Computed values

We ran PBEsol on RbIF6 (space group R-3m, No. 166) and found that its calculated E_gap is 4.04 eV. We ran HSE12 on HfPdZn4 (space group P4/mmm, No. 123) and found that its calculated E_gap is 0.00 eV. When Sc3ZnC (space group P6_3/m, No. 176) (at the lattice parameters of Sc3ZnO) is calculated with HSE06, the calculated E_gap is 0.00 eV. When V2Ag (space group Fmmm, No. 69) is calculated with HSE06, the calculated E_gap is 0.00 eV. When NbHfTaC3 (space group Imm2, No. 44) (at the lattice parameters of VHfTaC3) is calculated with r²SCAN+SOC, the calculated E_gap is 0.00 eV. When thortveitite-type scandium digermanate is calculated with AM05, the calculated E_gap is 4.46 eV. When YAuS2 (space group R-3m) is calculated with GW (G0W0 from HSE06), the calculated E_gap is 3.34 eV. In the lab, unstrained BeSe (F-43m) shows a band gap of 4.0 eV. We ran HSE06+D3 on beryllium selenide (space group P4/nmm, No. 129) (uniaxial [100] strain of +1%) and found that its calculated E_gap is 3.55 eV. We ran r2SCAN on GaAl4N2As3 (space group I-4m2, No. 119) and found that its calculated E_gap is 0.00 eV. We ran HISS on GdRh2In (space group I4/mmm, No. 139) and found that its calculated E_gap is 0.00 eV. We ran HSEsol on PrAuSn (space group P63mc) (on the lattice of PrAuGe) and found that its calculated E_gap is 0.00 eV. As measured, unstrained InGaZnO4 (R-3m) has a band gap of 3.27 eV (powder, optical gap). We ran PBEsol0 on indium gallium zinc oxide (space group R3m, No. 160) (uniaxial [0001] strain of -1%) and found that its calculated E_gap is 3.67 eV. We ran LDA on ordered Ga0.5Al0.5Sb (space group P2/m, No. 10) and found that its calculated E_gap is 0.00 eV. When GaAl5P5As (space group Cm) (-2% biaxial strain in the (001) plane) is calculated with HSE06, the calculated E_gap is 1.87 eV. When VTeSe (space group P2/m, No. 10) is calculated with HSEsol, the calculated E_gap is 0.00 eV. When BTaO4 (space group F-43m, No. 216) is calculated with HISS+SOC, the calculated E_gap is 7.16 eV. When TaPtAl (space group I4mm, No. 107) is calculated with HSE06, the calculated E_gap is 0.00 eV. When KSePS (space group Cc, No. 9) is calculated with GW (G0W0 from r²SCAN), the calculated E_gap is 2.99 eV. When BiTlF6 (space group R-3, No. 148) (ε_biax = +1.2% in the (10-10) plane) is calculated with HSE06, the calculated E_gap is 3.56 eV. When ZrNbV4 (space group F-43m, No. 216) (uniaxial [111] strain of +0.5%) is calculated with HSE06, the calculated E_gap is 0.00 eV. We ran HSE06 on BaSr2CaSeS3 (space group Pm, No. 6) and found that its calculated E_gap is 3.15 eV. When Sr2Cu2Ga (space group Immm, No. 71) is calculated with HSE06, the calculated E_gap is 0.00 eV. When RuIrGa2 (space group P4/mmm, No. 123) is calculated with LDA (VWN), the calculated E_gap is 0.00 eV. We ran HSE06 on AgLaZnIn2 (space group I4mm, No. 107) (at the lattice parameters of MgLaZnIn2) and found that its calculated E_gap is 0.00 eV.